DFT results

DFT (r2SCAN) predicts that fcc Co has a DOS near EF (about ±0.2 eV) of 0.647 states/eV per atom, a Fermi velocity averaged over the Fermi surface of 5.391 10⁵ m/s, a spin polarisation in the vicinity of the Fermi level of -60.81 % and a largest on-site spin moment of 1.880 μB. When Co (cubic close-packed (fcc), nanocrystalline, Fm-3m) is measured, the ordered moment is 1.8 μB (film, 21.6 nm, for Co, 300 K, SQUID magnetometry). DFT (LDA) gives monoclinic BiVS4 (space group P2/m, monoclinic) (biaxially strained by +3% in the (100) plane, cell otherwise fixed) (remark: doubtful) a largest on-site spin moment of 0.146 μB.